{"formula": "In2BiSbS2", "sg": "Cm", "case": "-3% uniaxial strain along [010]", "xc": "rVV10", "mean atomic volume [A^3/atom]": 30}
{"formula": "cubic Co4RhTa", "sg": "F-43m", "xc": "DFT-r2SCAN", "mean atomic volume [A^3/atom]": 12}
{"formula": "Zr2NiPb", "sg": "P21/m", "xc": "DFT-r2SCAN", "mean atomic volume [A^3/atom]": 21}
{"formula": "tetragonal CuTa5", "sg": "P4/mmm", "xc": "PET-OMat-S (machine-learned potential)", "mean atomic volume [A^3/atom]": 17}
{"formula": "tetragonal W3Ge4", "sg": "I4/mmm", "xc": "SevenNet-0 (machine-learned potential)", "mean atomic volume [A^3/atom]": 16}
{"formula": "Rh2ZnAl", "sg": "Fm-3m", "xc": "DFT (LDA)", "mean atomic volume [A^3/atom]": 13}
{"formula": "MgHgTe2", "sg": "P-4m2", "xc": "DFT-HSE06", "mean atomic volume [A^3/atom]": 35}
{"formula": "rhombohedral Al3In4As2P5", "sg": "R3m", "xc": "DFT-PBEsol", "mean atomic volume [A^3/atom]": 24}
{"formula": "rhombohedral ScLuSe2", "sg": "R3m", "xc": "mBEEF", "mean atomic volume [A^3/atom]": 21}
{"formula": "Rb2AsCl5", "sg": "I4mm", "xc": "DFT (LDA)", "mean atomic volume [A^3/atom]": 28}
{"formula": "monoclinic HgCdSTe", "sg": "Pm", "xc": "DFT-HSE06", "mean atomic volume [A^3/atom]": 30}
{"formula": "cinnabar (mercury sulfide)", "case": "-0.8% (11-20) biaxial strain", "xc": "rVV10", "mean atomic volume [A^3/atom]": 25, "observed": "unstrained HgS (P3221): volume 23.55 Å³/atom (diffraction)"}
{"formula": "tetragonal Pt2IrW3", "sg": "P4/mmm", "xc": "DFT-r2SCAN", "mean atomic volume [A^3/atom]": 15}
{"formula": "tetragonal Si3C", "sg": "P-4m2", "case": "-0.8% (001) biaxial strain", "xc": "vdW-DF3-opt2", "mean atomic volume [A^3/atom]": 15}
{"formula": "BAl3Sb4", "sg": "R3m", "xc": "MACE-MPA-0 (machine-learned potential)", "mean atomic volume [A^3/atom]": 27}
{"formula": "IrLiIn2", "sg": "Fm-3m", "xc": "PBEsol+SOC", "mean atomic volume [A^3/atom]": 17, "observed": "volume 16.88 Å³/atom (diffraction)"}
{"formula": "Nb2CrFe", "sg": "Fm-3m", "xc": "DFT-r2SCAN", "mean atomic volume [A^3/atom]": 14}
{"formula": "orthorhombic Al9HfTa2", "sg": "Fmmm", "xc": "DFT-r2SCAN", "mean atomic volume [A^3/atom]": 16}
{"formula": "zinc-blende ZnSe", "sg": "F-43m", "xc": "DFT-PBEsol", "mean atomic volume [A^3/atom]": 22, "observed": "volume 22.55 Å³/atom (diffraction)"}
{"formula": "orthorhombic SnInAuZr", "sg": "Pmmm", "xc": "SCAN", "mean atomic volume [A^3/atom]": 20}
{"formula": "cubic BaKSb", "sg": "F-43m", "xc": "DFT-HSE06", "mean atomic volume [A^3/atom]": 47}
{"formula": "CoIn", "sg": "Pm-3m", "xc": "DFT-r2SCAN", "mean atomic volume [A^3/atom]": 15}
{"formula": "KGaTe2", "sg": "I-42d", "xc": "PET-MAD-S 1.6 (machine-learned potential)", "mean atomic volume [A^3/atom]": 36}
{"formula": "Ag2CdGeSe3Te", "sg": "Cm", "case": "+0.8% biaxial strain in the (010) plane", "xc": "DFT-r2SCAN", "mean atomic volume [A^3/atom]": 28}